Relaxed structures from a DFT study of W on Cd's site in CdS (P63mc)

They can include metastable forms and reference structures, such as a clean host or a free molecule. Learned potentials proposed many of the starting structures, and made any amorphous part.

A periodic cell (Cd23S24W, charge -2), relaxed in DD-RSH-CAM:
48
Lattice="8.2872 0 -6.7361 -4.1436 7.1769 -6.7361 4.1436 7.1769 6.7361" pbc="T T T"
Cd 6.167 8.44 -10.15
Cd 4.156 4.802 -10.085
S 2.059 8.376 -7.602
S 6.187 8.366 -7.607
S 4.137 4.765 -7.549
Cd 6.232 5.968 -6.753
Cd -2.075 5.984 -6.718
Cd 2.064 5.981 -6.747
Cd 4.129 9.575 -6.722
Cd 8.255 9.553 -6.734
S 8.28 2.394 -4.489
S 4.15 2.4 -4.181
S -2.058 6.006 -4.177
S 2.077 5.994 -4.203
S 6.227 5.985 -4.208
S 0.008 9.582 -4.21
S 4.154 9.575 -4.184
S 8.305 9.582 -4.188
S 6.234 13.169 -4.204
Cd 2.079 1.198 -3.365
Cd 6.271 1.231 -3.413
Cd 8.287 4.717 -3.398
Cd 0.009 4.796 -3.363
Cd 4.156 4.803 -3.36
Cd 2.07 8.384 -3.36
Cd 6.235 8.371 -3.367
Cd 0.009 11.965 -3.35
Cd 4.162 11.981 -3.37
S 8.288 4.787 -0.851
S 1.936 1.245 -0.806
S -0.006 4.611 -0.808
S 4.093 4.769 -0.82
S 2.042 8.334 -0.822
S 6.239 8.343 -0.826
S 10.509 8.464 -0.796
S -0.001 11.953 -0.814
S 4.13 11.952 -0.831
W 0.017 2.384 -0.111
Cd 4.117 2.364 -0.017
Cd 6.187 5.935 -0.006
Cd 2.013 5.951 0.049
Cd 10.355 6.014 -0.016
Cd 4.14 9.538 -0.031
Cd 8.315 9.54 0.014
S 6.222 5.983 2.539
S 4.166 9.585 2.508
S 2.074 5.997 2.585
Cd 2.1 8.4 3.383

A periodic cell (Cd23S24W), relaxed in DD-RSH-CAM:
48
Lattice="8.2872 0 -6.7361 -4.1436 7.1769 -6.7361 4.1436 7.1769 6.7361" pbc="T T T"
Cd 4.141 4.788 -10.097
Cd 6.187 8.4 -10.129
S 4.124 4.773 -7.558
S 2.059 8.373 -7.576
S 6.201 8.355 -7.58
Cd 6.215 5.952 -6.752
Cd 4.17 2.376 -6.714
Cd -2.092 6.005 -6.699
Cd 2.06 5.979 -6.72
Cd -0.027 9.554 -6.734
Cd 4.137 9.561 -6.717
Cd 8.277 9.552 -6.73
S 8.284 2.403 -4.371
S 4.144 2.39 -4.171
S -2.059 5.983 -4.159
S 2.072 5.981 -4.181
S 6.213 5.987 -4.206
S 0.004 9.574 -4.19
S 4.144 9.577 -4.178
S 8.299 9.566 -4.188
S 6.223 13.165 -4.209
Cd 6.249 1.211 -3.388
Cd 4.151 4.789 -3.352
Cd 8.285 4.775 -3.395
Cd 2.068 8.372 -3.352
Cd 6.223 8.373 -3.364
Cd 4.155 11.979 -3.361
Cd 2.067 1.21 -3.33
Cd 0.012 4.772 -3.33
Cd 0.018 11.961 -3.347
S 1.927 1.271 -0.764
S -0.002 4.616 -0.768
S 4.144 4.779 -0.814
S 8.295 4.779 -0.846
S 2.063 8.336 -0.812
S 6.235 8.365 -0.824
S 10.491 8.456 -0.781
S 0.004 11.95 -0.81
S 4.115 11.979 -0.82
W -0.006 2.386 -0.02
Cd 2.058 5.941 0.032
Cd 6.218 5.97 0.014
Cd 10.361 6.004 -0.02
Cd 4.144 9.563 -0.021
S 4.158 9.578 2.517
S 2.084 5.993 2.572
S 6.222 5.996 2.554
Cd 2.098 8.396 3.382

A periodic cell (Cd23S24W, net moment 4 μB), relaxed in DD-RSH-CAM:
48
Lattice="8.2872 0 -6.7361 -4.1436 7.1769 -6.7361 4.1436 7.1769 6.7361" pbc="T T T"
Cd 4.142 4.79 -10.096
S 4.131 4.778 -7.555
S 2.085 8.37 -7.603
S 6.195 8.377 -7.599
W 8.253 2.362 -6.788
Cd 6.208 13.138 -6.754
Cd 4.133 2.391 -6.717
Cd -2.071 5.966 -6.705
Cd 2.063 5.985 -6.726
Cd 6.2 5.983 -6.744
Cd 0.006 9.557 -6.744
Cd 4.136 9.563 -6.716
Cd 8.273 9.552 -6.737
S 8.312 2.429 -4.378
S 4.143 2.395 -4.178
S -2.059 5.981 -4.162
S 2.063 5.979 -4.18
S 6.207 5.991 -4.202
S 0.019 9.575 -4.206
S 4.146 9.577 -4.18
S 8.292 9.574 -4.195
S 6.229 13.171 -4.212
Cd 6.258 1.223 -3.415
Cd 4.147 4.792 -3.357
Cd 8.288 4.791 -3.394
Cd -2.079 8.402 -3.407
Cd 6.222 8.375 -3.355
Cd 10.358 8.379 -3.358
Cd 0.019 11.957 -3.35
Cd 4.161 11.979 -3.358
Cd 2.085 1.191 -3.317
Cd 0.004 4.79 -3.298
Cd 2.075 8.373 -3.349
S 8.274 4.767 -0.852
S 2.027 1.203 -0.754
S 4.138 4.777 -0.817
S 2.069 8.36 -0.808
S 6.206 8.366 -0.815
S 10.36 8.374 -0.802
S 0.006 11.953 -0.812
S 4.141 11.954 -0.819
S -0.008 4.721 -0.727
Cd 2.072 5.964 0.031
Cd 6.213 5.971 0.01
Cd 4.139 9.565 0.021
S 2.093 5.99 2.566
S 6.224 5.99 2.553
S 4.158 9.578 2.583

A periodic cell (Cd23S24W, net moment 2 μB), relaxed in DD-RSH-CAM with forces of up to 0.15 eV/Å left:
48
Lattice="8.2872 0 -6.7361 -4.1436 7.1769 -6.7361 4.1436 7.1769 6.7361" pbc="T T T"
Cd 6.136 8.432 -10.187
S 4.134 4.772 -7.563
S 2.073 8.378 -7.606
S 6.172 8.395 -7.635
Cd 4.211 2.378 -6.712
Cd 2.069 5.983 -6.743
Cd 6.185 6.012 -6.74
Cd 8.253 9.536 -6.738
Cd 4.128 9.594 -6.733
S 8.245 2.449 -4.472
S 4.143 2.395 -4.167
S -2.072 5.996 -4.178
S 2.055 5.984 -4.196
S 6.205 6.001 -4.197
S -0.013 9.567 -4.218
S 4.139 9.575 -4.194
S 8.3 9.558 -4.191
S 6.224 13.159 -4.218
Cd 6.269 1.214 -3.428
Cd 4.141 4.798 -3.368
Cd 8.274 4.758 -3.405
Cd 2.059 8.377 -3.37
Cd 4.155 11.975 -3.373
Cd 8.287 11.956 -3.367
Cd -0.005 4.797 -3.321
Cd 6.217 8.383 -3.35
Cd 10.374 8.382 -3.301
S 8.302 4.81 -0.851
S 2.034 1.122 -0.819
S 4.115 4.777 -0.823
S 2.049 8.337 -0.827
S 6.251 8.373 -0.81
S -0.014 11.931 -0.836
S 4.152 11.932 -0.833
S -0.061 4.681 -0.747
S 10.554 8.486 -0.746
W 0.152 2.385 -0.127
Cd 4.139 2.372 -0.024
Cd 2.035 5.952 0.032
Cd 6.206 5.966 -0.012
Cd 10.379 6.028 -0.028
Cd 4.141 9.536 -0.008
Cd 2.065 13.072 0.024
S 6.213 5.975 2.534
S 4.135 9.587 2.544
S 2.067 5.996 2.565
Cd 6.205 8.371 3.336
Cd 4.141 4.778 3.362

A periodic cell (Cd23S24W, net moment 4 μB), relaxed in DD-RSH-CAM with forces of up to 0.16 eV/Å left:
48
Lattice="8.2872 0 -6.7361 -4.1436 7.1769 -6.7361 4.1436 7.1769 6.7361" pbc="T T T"
S 4.125 4.765 -7.572
S 2.084 8.372 -7.619
S 6.188 8.389 -7.631
Cd 6.165 6.01 -6.753
Cd 4.185 2.374 -6.734
Cd 2.063 5.986 -6.745
Cd 8.264 9.538 -6.736
Cd 4.134 9.576 -6.733
S 8.275 2.442 -4.406
S 4.139 2.401 -4.191
S -2.071 5.983 -4.186
S 2.046 5.989 -4.198
S 6.197 6.003 -4.214
S 0 9.566 -4.227
S 4.14 9.575 -4.199
S 8.293 9.56 -4.189
S 6.216 13.159 -4.224
Cd 6.24 1.21 -3.432
Cd 4.131 4.802 -3.379
Cd 8.274 4.798 -3.412
Cd -2.108 8.409 -3.444
Cd 2.063 8.379 -3.358
Cd 0 11.949 -3.372
Cd 4.152 11.971 -3.367
Cd 8.28 11.959 -3.372
Cd -0.007 4.797 -3.315
Cd 6.213 8.385 -3.347
Cd 10.355 8.38 -3.301
S 8.282 4.778 -0.869
S 2.09 1.122 -0.825
S 4.127 4.782 -0.84
S 2.064 8.356 -0.818
S 6.227 8.367 -0.81
S 10.476 8.429 -0.752
S -0.023 11.931 -0.835
S 4.15 11.934 -0.828
S -0.038 4.761 -0.744
W 0.184 2.423 -0.069
Cd 4.145 2.386 -0.033
Cd 2.061 5.959 0.029
Cd 6.21 5.962 -0.018
Cd 10.352 5.999 -0.036
Cd 4.14 9.545 0.019
Cd 2.059 13.075 0.011
S 6.214 5.969 2.527
S 2.079 6.002 2.565
S 4.136 9.58 2.575
Cd 6.217 8.358 3.343

A periodic cell (Cd23S24W, charge +1, net moment 1 μB), relaxed in DD-RSH-CAM with forces of up to 0.11 eV/Å left:
48
Lattice="8.2872 0 -6.7361 -4.1436 7.1769 -6.7361 4.1436 7.1769 6.7361" pbc="T T T"
Cd 2.09 8.357 -10.123
S 4.129 4.768 -7.57
S 2.062 8.378 -7.592
S 6.192 8.359 -7.612
Cd 6.187 5.974 -6.754
Cd 4.149 2.393 -6.694
Cd 2.065 5.985 -6.732
Cd 8.265 9.545 -6.733
Cd 4.136 9.57 -6.725
Cd 6.218 13.133 -6.748
S 8.266 2.413 -4.423
S 4.15 2.396 -4.155
S -2.063 5.977 -4.169
S 2.068 5.988 -4.194
S 6.221 5.986 -4.224
S -0.005 9.578 -4.221
S 4.146 9.578 -4.195
S 8.296 9.557 -4.192
S 6.225 13.157 -4.225
Cd 0.023 4.77 -3.376
Cd 4.15 4.808 -3.374
Cd 8.289 4.806 -3.397
Cd -2.067 8.382 -3.406
Cd 2.069 8.382 -3.378
Cd 6.216 8.373 -3.37
Cd 0.025 11.956 -3.366
Cd 4.157 11.971 -3.37
Cd 8.281 11.951 -3.37
S 8.29 4.788 -0.864
S 1.921 1.269 -0.769
S -0.002 4.591 -0.772
S 4.145 4.793 -0.838
S 2.042 8.335 -0.838
S 6.244 8.371 -0.832
S 10.513 8.466 -0.78
S -0.006 11.945 -0.831
S 4.121 11.985 -0.832
Cd 4.136 9.56 -0.059
W 0.01 2.377 -0.037
Cd 4.149 2.408 -0.018
Cd 2.096 5.97 0.031
Cd 6.218 5.983 0.009
Cd 2.046 13.128 0.035
S 4.145 9.577 2.493
S 2.088 5.985 2.559
S 6.225 5.997 2.552
Cd 2.093 8.388 3.346
Cd 6.2 8.39 3.335

A periodic cell (Cd23S24W, charge +1, net moment 3 μB), relaxed in DD-RSH-CAM:
48
Lattice="8.2872 0 -6.7361 -4.1436 7.1769 -6.7361 4.1436 7.1769 6.7361" pbc="T T T"
S 4.115 4.787 -7.57
S 2.075 8.378 -7.617
S 6.174 8.401 -7.623
Cd 6.24 13.153 -6.758
Cd 4.165 2.417 -6.714
Cd 2.053 5.987 -6.728
Cd 6.13 6.035 -6.736
Cd 8.265 9.538 -6.734
Cd 4.127 9.595 -6.725
S 8.301 2.438 -4.446
S 4.145 2.4 -4.179
S -2.07 5.975 -4.167
S 2.053 5.981 -4.182
S 6.198 6.004 -4.21
S -0.004 9.573 -4.233
S 4.141 9.576 -4.195
S 8.302 9.556 -4.189
S 6.231 13.17 -4.226
Cd 6.231 1.2 -3.418
Cd 4.141 4.805 -3.372
Cd 8.268 4.815 -3.402
Cd -2.074 8.387 -3.421
Cd 2.065 8.38 -3.373
Cd 6.215 8.386 -3.356
Cd 0.019 11.954 -3.371
Cd 4.161 11.973 -3.375
Cd 8.278 11.95 -3.37
Cd 0.001 4.782 -3.345
S 8.298 4.808 -0.869
S 1.989 1.125 -0.792
S 4.108 4.77 -0.831
S 2.054 8.342 -0.83
S 6.26 8.364 -0.815
S 10.532 8.476 -0.766
S -0.002 11.93 -0.835
S 4.15 11.936 -0.836
S -0.087 4.688 -0.724
W 0.087 2.393 -0.082
Cd 4.154 2.382 -0.023
Cd 2.065 5.974 0.036
Cd 6.203 5.963 -0.009
Cd 4.149 9.54 -0.025
Cd 2.072 13.042 0.046
S 6.224 5.974 2.529
S 4.159 9.582 2.542
S 2.081 5.989 2.568
Cd 6.218 8.358 3.328
Cd 2.096 8.388 3.36
